BaPdSi (space group P213, no. 198) / DFT-PBEsol / mean atomic volume: 24.3 Å^3/atom
K2AuCuSe2 (space group C2/m), -1.5% biaxial strain in the (010) plane / hybrid DFT (HSE06) / mean atomic volume: 31.8 Å^3/atom
Co2Cu3 (space group R-3m, no. 166) / r2SCAN+rVV10 / mean atomic volume: 11.0 Å^3/atom
La3Se4 (space group R-3m, no. 166) / r2SCAN+rVV10 / mean atomic volume: 31.5 Å^3/atom [observed: La3Se4 (I-43d): volume 26.45 Å³/atom (diffraction)]
CoNiCu3 (space group Fmm2, no. 42), ordered, space group Fmm2 / DFT (r2SCAN) / mean atomic volume: 11.1 Å^3/atom
MgSc2TiO (space group P4/mmm) / MACE-MPA-0 (machine-learned potential) / mean atomic volume: 17.5 Å^3/atom
C15 ZrNi2 / EAM (force field) / mean atomic volume: 13.4 Å^3/atom [observed: volume 13.78 Å³/atom (diffraction)]
CsBe4Bi3 (space group P4/mmm, no. 123) / DFT (r2SCAN) / mean atomic volume: 25.2 Å^3/atom
Sr3BiO6 (space group R-3), -0.5% uniaxial strain along [0001] / DFT-PBEsol / mean atomic volume: 16.3 Å^3/atom
LuCuO2 (space group R-3m) / vdW-DF-C09 / mean atomic volume: 14.4 Å^3/atom
3R-calcium digermanide / MACE-MPA-0 (machine-learned potential) / mean atomic volume: 24.0 Å^3/atom
cristobalite-type PNO (space group I212121, no. 24) / DFT-PBEsol / mean atomic volume: 12.6 Å^3/atom
Zr2S (space group P63/mmc, no. 194), under 10 GPa pressure / HSE12s / mean atomic volume: 18.8 Å^3/atom
YNiIn (space group C2/m, no. 12) / DFT (r2SCAN) / mean atomic volume: 20.7 Å^3/atom
DyCuNiGe2 (space group I-4m2, no. 119) / MACE-MPA-0 (machine-learned potential) / mean atomic volume: 16.5 Å^3/atom
TiGeO4 (space group I-4m2, no. 119) / AM05 / mean atomic volume: 11.2 Å^3/atom